DFT results

(100) rutile germanium(IV) oxide surface, thickness t = 11.2 Å
functional: PBE+D3(BJ)
remark: doubtful: it includes the strain energy of another functional's geometry
surface energy: 1.17 J/m2

S5 Se3 Sn4 (R3m)
functional: DFT-r2SCAN
computed widest gap near the Fermi level: 0.961 eV
computed gap between filled and empty levels: 0.961 eV
experiment: SnS1.25Se0.75 (alloy, P-3m1): optical gap 1.71 eV (300 K, piezoreflectance)

(112̄0) Ca1 Mn2 P2 surface (P3̄m1), thickness t = 5.6 Å
functional: DFT-PBE
net moment: 0.89 μB/atom

(101̄0) Cd1 Mg3 Te6 Zn2 surface (P31m), thickness t = 20.1 Å
functional: WC
computed smallest direct gap: 1.654 eV

In6 S1 Se5 (Cm)
functional: PBE+D3(BJ)
volume: 28.8 Å³/atom

(112̄0) Cd1 Mg1 S4 Zn2 surface (P3m1), thickness t = 9.8 Å
functional: DFT-r2SCAN
remark: doubtful: it includes the strain energy of another functional's geometry
surface energy: 0.48 J/m2

Hf4CN (Cmmm)
functional: DFT-PBE
lattice constant a: 7.597 Å
lattice constant b: 7.614 Å
lattice constant c: 3.305 Å
density: 12.86 g/cm³
mean distance to the nearest neighbour: 2.253 Å
shortest distance between two atoms: 2.251 Å

tin monophosphide (SnP) (I4mm), (100) surface, thickness t = 7.7 Å
functional: PW91
remark: doubtful
density of states within about 0.2 eV of the Fermi level: 0.388 states/eV per atom

Hf1 S6 Zr2, neutral v_Zr in a sheet, calculated in a cell of 27 atoms
functional: DFT-PBEsol
remark: doubtful
electron affinity: 5.15 eV

Nb1 S2 Se2 Ta1 (Cm), two-dimensional (2D) nanosheet, 2 ML
functional: PBE+D3(BJ)
mean distance to the nearest neighbour: 2.501 Å
height between the outermost atoms: 9.482 Å
mean spacing of the layers: 6.130 Å

AlSc4N5 (R-3m), neutral N vacancy (site 3 of 3), 40-atom cell, from the pure elements
functional: MACE-MPA-0 (machine-learned potential)
defect formation energy: 3.45 eV

Li2Mg (Cmcm), Sn substituting for Mg, 1 in 12
functional: MACE-MPA-0 (machine-learned potential)
substitution energy: -1.24 eV

(110) Ge1 Ni2 Si1 surface (Pmm2), thickness t = 9.1 Å
functional: DFT-r2SCAN
work function: 4.74 eV

Al2 Ga1 N3 (P3m1)
functional: HSE06@PBE
computed widest gap near the Fermi level: 4.327 eV
computed gap between filled and empty levels: 4.327 eV
experiment: Al2 Ga1 N3 (alloy, P63mc): band gap 4.87 eV (film, optical transmittance and reflectance)

tolbachite (copper dichloride), two-dimensional (2D) nanosheet, thickness 1 layer
functional: r²SCAN+D3(BJ)
largest spin moment on one atom: 0.579 μB

Al6 As2 P1 Sb3 (Cm)
functional: DFT-PBEsol
shortest distance between two atoms: 2.386 Å

rock-salt ZrN (Fm-3m), (001) surface, 15.9 Å film
functional: DFT-PBEsol
surface energy: 1.62 J/m2

MgCdS2 (R3m), (11-20) surface, 6.1 Å film
functional: DFT-PBEsol
computed band gap: 2.39 eV

CoCuAl2 (P4/mmm), (110) surface, 4.0 Å film
functional: DFT-PBEsol
surface energy: 1.85 J/m2

Ge2 N4 Si1 (Cc), neutral Hᵢ, 28-site supercell, all Δμ = 0 relative to the elemental phases
functional: DFT-PBEsol
defect formation energy: 1.89 eV

(112̄0) As1 Ga1 In1 P1 surface (R3m), thickness t = 8.1 Å
functional: WC
surface energy: 0.57 J/m2

CaMg2AsN (C2/m)
functional: PET-MAD-S 1.6 (machine-learned potential)
remark: doubtful: the cell and its end members may not have kept one structure
energy of mixing from CaMg2N2 and CaMg2As2 in the P-3m1 structure: 145.3 meV/atom

Pb2SSe (Pmn21), (100) surface, 8.6 Å film
functional: MACE-MPA-0 (machine-learned potential)
surface energy: 0.21 J/m2

Pt2 S3 Se5 Sn2 (Pm)
functional: rVV10
lattice constant a: 5.677 Å
lattice constant b: 3.803 Å
lattice constant c: 13.10 Å
density: 6.570 g/cm³
mean distance to the nearest neighbour: 2.551 Å
β of the conventional cell: 91.11 °

(112̄0) Br1 Hg2 P1 surface (R3m), thickness t = 4.3 Å
functional: DFT-PBEsol
electron affinity: 3.90 eV

Al1 B1 In2 N4 (Cm)
functional: DFT-PBE
energy of formation: -0.20 eV/atom

Al4P2AsSb (R3m), Ge substituting for Sb, 1 in 4
functional: DFT-PBE
remark: doubtful: the moment doesn't fit the electron count, so bands are partly filled on this k-mesh
computed gap between filled and empty levels: 0.000 eV

(112̄0) Bi1 Na1 S1 Se1 surface (R3m), thickness t = 6.1 Å
functional: r²SCAN+D4
remark: doubtful: it includes the strain energy of another functional's geometry
surface energy: 0.72 J/m2

Hf1 Ni2 Si2 (I4/mmm)
functional: DFT-r2SCAN
density of states within about 0.2 eV of the Fermi level: 0.486 states/eV per atom

La4CuNiO8 (Cmmm)
functional: HSEsol
largest spin moment on one atom: 0.672 μB

SrZn2P2 (P-3m1)
functional: DFT-r2SCAN
lattice constant a: 4.082 Å
lattice constant c: 7.107 Å
experiment: a = 4.1 Å (powder, Guinier X-ray diffraction)

Al1 Cu2 Ga1 Se4 (I4̄), neutral v_Al, calculated in a cell of 40 atoms
functional: DFT (LDA)
mean outward shift of the defect site's first shell of neighbours: -0.193 Å
largest shift of a host atom: 0.193 Å